DFT results

When ordered RbI0.5Br0.5 (space group P4/mmm, No. 123) is calculated with GGA-PBE, the G_H is 5.71 GPa, the Hill-averaged Young's modulus is 14.84 GPa, the elastic stiffness coefficient c11 is 29.42 GPa, the elastic stiffness coefficient c12 is 3.66 GPa and the elastic stiffness coefficient c13 is 4.02 GPa.
When TiMoS5 (space group Pmn21, No. 31) is calculated with GGA-PBEsol, the unit-cell edge length a is 4.656 Å, the unit cell dimension b is 4.886 Å, the cell length c is 14.11 Å, the mass density is 3.147 g cm⁻³ and the average distance from each atom to its closest neighbor is 2.216 Å.
When calcium lanthanum sulfide (CaLa2S4) (space group I-42d, No. 122) (-1% (001) biaxial strain) is calculated with GGA-PBEsol, the wavenumber of the lowest-lying optical phonon at the Brillouin zone centre (negative if imaginary) is 94.72 1/cm.
When CoFe (Pm-3m) is measured, the bulk modulus is 188 GPa (300 K). We ran LDA on B2 CoFe (space group Pm-3m) and found that its bulk elastic modulus is 235 GPa.
We ran SevenNet-l3i5 (machine-learned potential) on TiMo6 (space group Fmmm, No. 69) (-1.6% (010) biaxial strain) and found that its strain energy per atom is 5.687 meV atom⁻¹ and its average in-plane normal stress (+ tensile, − compressive) is -3.715 GPa.
In the lab, HfSiO4 (hafnon (zircon structure), I41/amd) shows a formation enthalpy of -2050.6 kJ/mol, or -3.5422 eV/atom (298 K, drop solution calorimetry). When hafnium silicate (HfSiO4) (space group Imm2, No. 44) is calculated with GGA-PBEsol, the formation enthalpy is -2.97 eV/atom.
We ran LDA on MnSnN2 (space group P3m1, No. 156) (-1.5% (0001) biaxial strain) and found that its magnetization M is 0.52 μ_B/atom.
When Si7Ge3Sn4 (space group Imm2, No. 44) (ε = +1.5% along [010], all other strain components zero) is calculated with r²SCAN, the average distance from each atom to its closest neighbor is 2.486 Å, the min. Ge–1NN distance is 2.446 Å and the maximum first-shell Ge–neighbour separation r_max is 2.611 Å.
We ran MACE-MPA-0 (machine-learned potential) on Mn2Pt3Ni3 (space group P4mm, No. 99) (uniaxially strained by +3% along [100]) and found that its volume is 13.6 Å3/atom.
We ran MACE-MPA-0 (machine-learned potential) on BaPbHf2O6 (space group P4/mmm) (remark: without LO-TO splitting) and found that its top zone-centre optical mode is 737 1/cm.
When a sheet of ZrTe2I2 is calculated with GGA-PBEsol, the valence band maximum below the vacuum level is 5.33 eV.
We ran PBE0@PBE on ordered Ge0.5Sn0.5O2 (space group Pmn21, No. 31) and found that its calculated VBM–CBM gap is 3.51 eV.